vdW-DF3-opt2 predicts that YB6 [#221] has an isotropic shear modulus of 78.6 GPa, an isotropic Young's modulus of 205 GPa, an isotropic Poisson's ratio of 0.305, an elastic constant C11 of 468 GPa, an elastic constant C12 of 29.4 GPa and an elastic constant C13 of 29.4 GPa. Measurements on YB6 (Pm-3m) find a Young's modulus of 383 GPa.
HSE06+D3 predicts that cubic CsPbCl3 [Pm-3m] has an isotropic shear modulus of 10.8 GPa, an isotropic Young's modulus of 28.3 GPa, an isotropic Poisson's ratio of 0.314, an elastic constant C11 of 60.1 GPa, an elastic constant C12 of 8.0 GPa and an elastic constant C13 of 8.0 GPa. As measured, it has a shear modulus of 5.67 GPa (cubic perovskite, single crystal, 323 K, isotropic Hill average from single-crystal elastic constants, ultrasonic pulse) and a Poisson's ratio of 0.373 (cubic perovskite, single crystal, 323 K, isotropic Hill average from single-crystal elastic constants, ultrasonic pulse).
LAK gives rhombohedral B4C an isotropic shear modulus of 198 GPa, an isotropic Young's modulus of 461 GPa, an isotropic Poisson's ratio of 0.167, an elastic constant C11 of 531 GPa, an elastic constant C12 of 99.0 GPa and an elastic constant C13 of 64.3 GPa. Measurements on B4C (R-3m) find a shear modulus of 199 GPa (ceramic), a Young's modulus of 448 GPa (ceramic, hot pressed) and a Poisson's ratio of 0.207 (B4C type).
BEEF-vdW gives GdAlO3 perovskite an isotropic shear modulus of 109 GPa, an isotropic Young's modulus of 273 GPa, an isotropic Poisson's ratio of 0.249, an elastic constant C11 of 275 GPa, an elastic constant C12 of 116 GPa and an elastic constant C13 of 103 GPa. As measured, it has a shear modulus of 120 GPa (perovskite, isotropic aggregate value).
HSE06+D3 gives sodalite-type Ca4Al6WO16 [#217] (remark: D3 may have made this false) an isotropic shear modulus of 36.6 GPa, an isotropic Young's modulus of 96.9 GPa, an isotropic Poisson's ratio of 0.323, an elastic constant C11 of 117 GPa, an elastic constant C12 of 78.8 GPa and an elastic constant C13 of 78.8 GPa.
PBE predicts that C15 ZrFe2 [Fd-3m] has an isotropic shear modulus of 71.7 GPa, an isotropic Young's modulus of 186 GPa, an isotropic Poisson's ratio of 0.296, an elastic constant C11 of 227 GPa, an elastic constant C12 of 114 GPa and an elastic constant C13 of 114 GPa. Measurements on it find a shear modulus of 75.6 GPa (C15 Laves, polycrystal, corrected for porosity, ultrasonic pulse-echo), a Young's modulus of 186 GPa (polycrystal, sound velocities) and a Poisson's ratio of 0.26 (polycrystal, derived from the sound-velocity E and G of Okada et al.).
optB86b-vdW gives rock-salt SrTe an isotropic shear modulus of 22.2 GPa, an isotropic Young's modulus of 55.0 GPa, an isotropic Poisson's ratio of 0.241, an elastic constant C11 of 87.2 GPa, an elastic constant C12 of 9.5 GPa and an elastic constant C13 of 9.5 GPa.
LAK gives cubic BaTiO3 [#221] an isotropic shear modulus of 116 GPa, an isotropic Young's modulus of 286 GPa, an isotropic Poisson's ratio of 0.229, an elastic constant C11 of 303 GPa, an elastic constant C12 of 113 GPa and an elastic constant C13 of 113 GPa. When it is measured, the Young's modulus is 120 GPa (cubic, ceramic, above Tc), the C11 is 214 GPa (cubic) and the C12 is 140 GPa (cubic). When BaTiO3 (P4mm) is measured, the shear modulus is 38 GPa (ceramic, 298 K, about 99% dense, ultrasonic). When BaTiO3 (tetragonal, P4mm) is measured, the Poisson's ratio is 0.332 (293 K, polycrystal average from single-crystal data).